Compound, Symmetry, Case, measured, Theory, Remark, Mean atomic volume [A^3/atom]
Au4CuSn3, Pmm2, -, -, LDA, doubtful: it relaxed to a cell whose proportions differ from the given one's by over 8%, 20.3
Mg2Rh2Ge, C2/m, -, -, GGA-PBEsol, -, 16.7
Ca2MgO3, Immm, at 3 GPa, -, GGA-PBEsol, -, 11.9
BBr3, P63/m, at 3 GPa, BBr3 (P63/m) at ambient pressure: volume = 30.65 Å³/atom (diffraction), rVV10, -, 24.9
SnSi9, Imm2, -, -, PET-OMAD-S (machine-learned potential), -, 21.2
BeHg3S2Se2, Fmm2, -2% biaxial strain in the (001) plane, -, GGA-PBEsol, -, 23.1
chalcopyrite ZnSiAs2, -, -, -, HSE, -, 21.6
CoPtSi2, Pmc21, -, -, GGA-PBEsol, -, 13.1
Al3NPAs, Imm2, -, -, BLYP, -, 18.5
gamma TiAl, -, -, -, SG4, -, 15.8
CdCo2P2, I4/mmm, -, -, SevenNet-l3i5 (machine-learned potential), -, 13.4
Zr3As2O3, Cmcm, -, -, SevenNet-l3i5 (machine-learned potential), -, 18.9
Sc5YO9, P3m1, -, -, r2SCAN+rVV10, -, 11.3
rutile SnO2, -, +0.8% uniaxial strain along [110], unstrained SnO2 (P42/mnm): volume = 11.92 Å³/atom (diffraction), HSE, -, 12.1
KNaCdTe2, I-4m2, -, -, r2SCAN+D3(BJ), -, 32.9
Sr2SnO2SeS, Cm, -, -, GGA-PBEsol, -, 20.3